{"compound": "cubic CaF₂", "system": "+2% biaxial strain in the (110) plane", "method": "r²SCAN", "calculated direct band gap [eV]": 8.081, "expt.": "unstrained CaF2 (fluorite, Fm-3m): smallest direct gap 11.7 eV (single crystal, Γ15-Γ1 interband transition, above exciton peak, reflection spectra)"}
{"compound": "ScInRb₂S₄", "space_group": "P2/m", "system": "on the lattice of Rb2YScS4", "method": "r²SCAN", "remark": "without LO-TO splitting", "top zone-centre optical mode [cm^-1]": 289}
{"compound": "In₂AgNb", "space_group": "P4/mmm", "method": "LDA", "ΔEf [eV/atom]": -0.03}
{"compound": "Bi₂CsF₇", "space_group": "Cmmm", "system": "at 5 GPa", "method": "r²SCAN", "lowest zone-center optical phonon frequency (negative if imaginary) [cm^-1]": -115.3, "relative permittivity εr (electronic contribution, averaged over directions)": 2.816, "isotropically averaged refractive index n(λ → ∞)": 1.678}
{"compound": "HgZn4S4Te", "space_group": "R3m", "method": "PET-MAD-S 1.6+D3(BJ) (machine-learned potential)", "lowest zone-center optical phonon frequency (negative if imaginary) [cm^-1]": 25.64, "directionally averaged lattice thermal conductivity κL at room temperature [W/m-K]": 2.344, "300 K lattice thermal conductivity (LTC) transverse to the c axis [W/m-K]": 3.188, "lattice thermal conductivity κL along c at room temperature [W/m-K]": 0.654, "average lattice thermal conductivity of the isotopically pure crystal at room temperature [W/m-K]": 2.423}
{"compound": "magnetite (Fe3O4)", "space_group": "Fd-3m", "method": "PBEsol", "remark": "doubtful", "lowest zone-center optical phonon frequency (negative if imaginary) [cm^-1]": 175.4}
{"compound": "PdCaBa", "space_group": "P2₁/m", "method": "PBEsol", "lowest zone-center optical phonon frequency (negative if imaginary) [cm^-1]": 59.53}
{"compound": "InCu₃Mg₄", "space_group": "P4/mmm", "method": "SCAN+rVV10", "atomic volume [Å³/atom]": 16.3}
{"compound": "A15 Nb₃Sb", "system": "at 4 GPa", "method": "PET-OMAD-S (machine-learned potential)", "atomic volume [Å³/atom]": 17.6, "expt.": "Nb3Sb (Pm-3n) at ambient pressure: volume 18.24 Å³/atom (diffraction)"}
{"compound": "TlSrO₆I", "space_group": "P312", "method": "PBEsol", "total (electronic + ionic) dielectric constant": 11.8}
{"compound": "SnCaS₂", "space_group": "P4/nmm", "system": "started as Pmn21", "method": "PET-OMat-S (machine-learned potential)", "ΔEf [eV/atom]": -1.28}
{"compound": "Ta₂AlLuO₈", "space_group": "P2/m", "method": "r²SCAN", "ΔEf [eV/atom]": -3.27}
{"compound": "SnAlAgTe₃S", "space_group": "P1", "method": "MACE-MPA-0+D3(BJ) (machine-learned potential)", "ΔEf [eV/atom]": -0.30}
{"compound": "HgMg₃Te₄", "space_group": "P-43m", "method": "HSE06", "remark": "doubtful: it includes the strain energy of another functional's geometry", "formation energy referenced to the F-43m phases of HgTe and MgTe [meV/atom]": 5.625}
{"compound": "SnCuYS₃", "space_group": "Ama2", "method": "PBEsol", "remark": "without LO-TO splitting", "top zone-centre optical mode [cm^-1]": 300}
{"compound": "Rb₂SeCl₄IBr", "space_group": "I4mm", "system": "-1.2% biaxial strain in the (110) plane", "method": "r²SCAN", "calculated bandgap [eV]": 1.91}
{"compound": "Ca3Se2Te", "space_group": "P-3m1", "method": "r²SCAN", "elastic-constant Debye temperature TD [K]": 308.1}
{"compound": "VMo2Mn", "space_group": "F-43m", "method": "HSE06", "atomic volume [Å³/atom]": 13.6}
{"compound": "ZrRhSb", "space_group": "F-43m", "system": "+0.5% biaxial strain in the (110) plane", "method": "PET-MAD-S 1.6 (machine-learned potential)", "atomic volume [Å³/atom]": 20.9}
{"compound": "Al₆Fe₂TiZr₃", "space_group": "R3m", "method": "r²SCAN", "remark": "doubtful", "formation energy referenced to the R-3m phases of Zr₂FeAl₃ and Ti₂FeAl₃ [meV/atom]": 4.021, "Poisson's ratio νH in the Hill approximation": 0.217, "isotropic aggregate VP [km/s]": 6.882, "transverse sound velocity vt of the polycrystalline aggregate [km/s]": 4.137, "elastic-constant Debye temperature TD [K]": 534.6}
{"compound": "YKTe₂", "space_group": "P-3m1", "method": "PET-OMat-S (machine-learned potential)", "G_VRH [GPa]": 16.09, "VRH Young's modulus [GPa]": 40.22, "single-crystal elastic constant C11 [GPa]": 49.87, "single-crystal elastic constant C12 [GPa]": 15.51, "single-crystal elastic constant C13 [GPa]": 15.04, "single-crystal elastic constant C33 [GPa]": 50.54}
{"compound": "Bi2In2STe5", "space_group": "R3m", "method": "r²SCAN+rVV10", "remark": "doubtful: the gap is so narrow that the bands may be inverted", "electron band mass [m_0]": 0.23}
{"compound": "RbLiTl2BrCl3", "space_group": "Pm", "method": "EV93", "remark": "doubtful", "reciprocal of the direction-averaged inverse hole effective mass [m_0]": 1.907}
{"compound": "SnIn₂ZnN₄", "space_group": "I-4", "method": "N12", "atomic volume [Å³/atom]": 14.4}